Calculated properties

manganese telluride (MnTe) (P6$_{3}$/mmc) by SCAN (remark: not the ground state; doubtful: it relaxed to a cell whose proportions differ from the given one's by over 8%) -> average volume per atom 24.9 Å³/atom [expt.: MnTe (Fm-3m): volume 26.73 Å³/atom (diffraction)]
AlScYN$_{3}$ (Imm2), +1.2% equibiaxial strain in (001) by mBJ -> direction-averaged hole mass m$_{h}$ (harmonic mean) 0.493 m_e
Ge$_{3}$Si (P$\bar{3}$m1), +1% equibiaxial strain in (11$\bar{2}$0) by PET-OMAD-S (machine-learned potential) (remark: without LO-TO splitting) -> highest-frequency Γ mode without LO–TO splitting 381 cm^-1
PtTe (R$\bar{3}$m) by DFT-LDA -> D(E) averaged from about 0.2 eV below to about 0.2 eV above E$_{F}$ 0.492 states/eV per atom, mean Fermi velocity ⟨v$_{F}$⟩ 7.824 10⁵ m/s
AlGa$_{2}$As$_{3}$ (P3m1), +0.8% equibiaxial strain in (0001) by DFT (PBEsol) -> strain along the (0001) plane normal -0.404 %
wurtzite cadmium sulfide, +0.75% equibiaxial strain in (0001) by DFT (PBE) -> strain along the (0001) plane normal -0.673 %
half-Heusler BiCoZr, under uniaxial strain of +0.75% in the [110] direction by DFT-LDA -> energy difference ΔE with respect to the unstrained lattice 0.603 meV per atom, uniaxial tensile stress (negative in compression) 1.338 GPa
cubic SrTiO3 (Pm-3m) by rSCAN -> average volume per atom 11.9 Å³/atom [expt.: volume 11.91 Å³/atom (diffraction)]
wurtzite ZnTe (P63mc), -3% uniaxial strain along [0001], other dimensions held by DFT (PBEsol) (remark: doubtful) -> uniaxial tensile stress (negative in compression) -3.333 GPa
Pd$_{3}$Co$_{2}$Au$_{4}$Sb$_{3}$ (P3m1) by DFT (PBE) -> average volume per atom 20.1 Å³/atom
Co$_{7}$Mn (P4/mmm) by MEAM (force field) -> G$_{VRH}$ 79.83 GPa, Young's modulus E in the Hill approximation 210.3 GPa, C11 270.6 GPa, C12 152.9 GPa, C13 153.8 GPa, C33 266.0 GPa
ilmenite cadmium titanate (R$\bar{3}$) by HSEsol -> computed minimum vertical band gap 4.498 eV [expt.: CdTiO3 (R-3): band gap 4.0 eV (film, 151.04 nm, UV-Vis transmission)]
CuSnO$_{2}$ (P4mm) by PBE+D3(BJ) -> average volume per atom 15.3 Å³/atom
Hg2AsBr (R3m), using the Hg2AsCl cell parameters by DFT (PBEsol) -> D(E) averaged from about 0.2 eV below to about 0.2 eV above E$_{F}$ 0.137 states/eV per atom
W$_{4}$Se$_{7}$Te (Pm), -1.6% equibiaxial strain in (001) by r²SCAN+D3(BJ) -> longest center-to-vertex distance in the Te coordination polyhedron 2.698 Å, strain along the (001) plane normal 0.713 %
TiSi$_{2}$GeO$_{8}$ (P$\bar{1}$), at a pressure of 8 GPa by PBE0 -> computed minimum vertical band gap 4.306 eV